DFT results

Task: estimate the mBJ result for strontium metaniobate (space group #162) (-0.8% biaxial strain parallel to (0001)) (remark: doubtful).
Answer: average electron effective mass 2.17 m0

Q: What does PBEsol give for YC2 (space group C2/c)?
A: The bulk elastic modulus is 107 GPa.

Q: What does r2SCAN give for MgCdSeTe (space group #160) (-1% biaxial strain parallel to (10-10))?
A: The atomic volume is 30 A^3/atom.

Task: estimate the r2SCAN result for V3NiN (space group #221) (at the lattice parameters of V3PtN).
Answer: spin polarisation of the electronic states near the Fermi level 39.96 % and maximum site-projected spin moment 0.691 μB

Q: What does PBEsol+DMFT give for SiMnSe4 (space group #12)?
A: The maximum long-time d-shell magnetic moment in the paramagnetic phase is 3.131 μB and the max. d-shell μ_inst is 3.368 μB.

Task: estimate the EAM (force field) result for Fe2Pd7 (space group #162).
Answer: bulk elastic modulus 194 GPa

Task: estimate the WC result for Co10NiPtAl4 (space group #44).
Answer: electronic DOS in a window of about ±0.4 eV centered on the Fermi energy 1.196 states/eV per atom, spin polarisation of the electronic states near the Fermi level -63.70 % and maximum site-projected spin moment 1.313 μB

Task: estimate the M06-SX result for Hf3ZrO8 (space group #111).
Answer: theoretical Eg^dir 6.801 eV

Task: estimate the HISS result for TiNbPd8 (space group #83) (2 GPa).
Answer: theoretical band gap 0.0 eV

Task: estimate the r2SCAN result for SrMgPt4Sn2 (space group #166) (+1% strain applied along the [0001] axis).
Answer: electronic DOS in a window of about ±0.2 eV centered on the Fermi energy 0.329 states/eV per atom, strain-induced change in total energy 0.500 meV per atom and uniaxial stress (tension positive) 0.810 GPa

Q: What does rVV10 give for D03 triiron silicide?
A: The elastic constant C12 is 174.0 GPa, the elastic constant C44 is 144.4 GPa, the maximum site-projected spin moment is 2.466 μB and the Voigt-Reuss-Hill Poisson ratio ν_VRH is 0.299.
Experimentally, it has a C12 of 156.27 GPa (DO3), a C44 of 135 GPa (single crystal, 293 K, ultrasonic) and an ordered moment of 1.35 μB (DO3 ordered, for Fe, polarized neutron diffraction).

Task: estimate the sX-LDA result for CoSnTe (space group #14) (at the lattice parameters of RhSnTe) (remark: doubtful: the gap is so narrow that the bands may be crossed or inverted).
Answer: theoretical band gap 0.0 eV

Q: What does PBEsol give for Rb2Li2RhO4 (space group #12) (at the lattice parameters of K2Li2RhO4)?
A: The avg. NN distance rNN is 2.058 Å and the mean bond length between the Rb site and its 8 nearest neighbours is 2.807 Å.

Q: What does SCAN0 give for CsRb2MnO4 (space group #121)?
A: The maximum site-projected spin moment is 1.818 μB.

Task: estimate the CHGNet 0.3.0 (machine-learned potential) result for lead nickel tungstate (space group #12) (remark: without LO-TO splitting).
Answer: top zone-centre optical mode 796 cm-1

Task: estimate the HSE06 result for CaAu2 (space group #191).
Answer: theoretical band gap 0.0 eV

Q: What does HSE06 give for AgLi2IrH6 (space group #164) (+0.5% biaxial strain parallel to (0001))?
A: The atomic volume is 11 A^3/atom.

Task: estimate the TM result for BeCuGaSe3 (space group #8) (Cm chemical order, 57% hetero-pairs) (remark: doubtful: it includes the strain energy of another functional's geometry).
Answer: formation enthalpy -0.5 eV per atom

Q: What does PBEsol+DMFT give for CaIrO3-type ferric oxide (+2.4% biaxial strain parallel to (010))?
A: The maximum long-time d-shell magnetic moment in the paramagnetic phase is 4.758 μB and the max. d-shell μ_inst is 4.780 μB.

Q: What does r2SCAN give for Bi3NbO7 (space group #20) (+0.8% biaxial strain parallel to (010))?
A: The atomic volume is 15 A^3/atom.

Task: estimate the BEEF-vdW result for WC-type molybdenum monocarbide (+1% strain applied along the [1-100] axis).
Answer: atomic volume 11 A^3/atom

Q: What does AM05 give for ZrNi2In5 (space group #139) (+0.5% biaxial strain parallel to (001))?
A: The atomic volume is 18 A^3/atom.

Task: estimate the LDA result for V6Ga2C (space group #139).
Answer: electronic DOS in a window of about ±0.2 eV centered on the Fermi energy 0.819 states/eV per atom

Q: What does PBEsol+U give for Ag2MnSeO6 (space group #146) (all spins aligned parallel)?
A: The magnetic moment is 0.3 μ_B/atom.